Computed values

## ScNbO4 (P-4m2)
GW (G0W0 from PBE) results
calculated band gap: 3.0 eV
expt.: ScNbO4 (monoclinic wolframite-type, P2/c): band gap 4.8 eV (powder, UV-vis diffuse reflectance)